Calculated properties

Formula	Space group	Case	experiment	Functional	Remark	Result
tellurium (Te)	-	(0001) surface slab, ~14 Å thick, outermost Te replaced by Se	-	DFT-PBEsol	-	D(E) averaged from about 0.2 eV below to about 0.2 eV above E_F 0.384 states/eV per atom
Cr2F3Cl3	#146	nanosheet, 2 ML	-	rev-vdW-DF2	-	magnetic moment per atom 0.75 Bohr magnetons per atom
WMoP2As2	#1	-	-	DFT-PBEsol	-	lattice parameter along the a axis 3.194 Å; b-axis length 5.128 Å; lattice constant c 5.933 Å; ρ 8.722 g/cm^3; mean nearest-neighbour distance 2.354 Å; average nearest-neighbor distance around W (CN = 7) 2.530 Å
Mo2S3Se	-	nanosheet	-	HSE06@PBE	doubtful	E_vac − E_VBM 6.07 eV
CuAgAl2S2Se2	#1	-	-	PET-OMAD-S+D3(BJ) (machine-learned potential)	-	enthalpy of formation -0.66 eV/atom
(001)-oriented silicon-II surface	-	thickness t = 16.5 Å	Si (Fd-3m): surface energy 1.24 J/m²	DFT-r2SCAN	doubtful: it includes the strain energy of another functional's geometry	surface energy γ 0.99 J/m2
zinc telluride (ZnTe)	-	Ag_Zn, 1 out of 16	undoped ZnTe (cubic, F-43m): band gap 2.2 eV (298 K)	DFT-r2SCAN	-	computed largest energy gap near the Fermi level 1.669 eV; computed energy gap between occupied and unoccupied states 0.000 eV
GaAl4As5 (gallium aluminum arsenide)	#8	(010) face, thickness t = 6.0 Å	-	DFT-r2SCAN	-	surface energy γ 0.88 J/m2
KInS2 (potassium indium sulfide)	#166	(11-20) face, thickness t = 7.9 Å	-	PBE0@PBE	-	computed lowest direct bandgap 4.191 eV
MoSe2	-	sheet	-	DFT-PBE	-	electron affinity χ 3.90 eV
(001)-oriented Ir2SbAsS2 surface	#4	thickness t = 5.9 Å	-	DFT-PBE	-	computed lowest direct bandgap 0.503 eV
zirconium diphosphide (ZrP2)	#62	-	-	MACE-MPA-0 (machine-learned potential)	-	enthalpy of formation -0.94 eV/atom
intermetallic Nb6AlIr	#200	-	-	PW91	-	cell volume per atom 17.5 Å^3/atom
GeSiO4	#65	Va_O^0 (next to 2 Ge and 1 Si), supercell size: 24 atoms, reference: pure elements	-	DFT-PBEsol	-	formation energy E_f 4.72 eV
Na6PbO5 (sodium lead oxide)	#107	-	a = 7.707, c = 5.545 Å (diffraction)	DFT-PBE	-	lattice parameter along the a axis 7.824 Å; lattice constant c 5.635 Å
(100)-oriented monoclinic InGaO3 surface	-	thickness t = 6.4 Å	-	DFT-PBEsol	-	E_vac − E_VBM 6.81 eV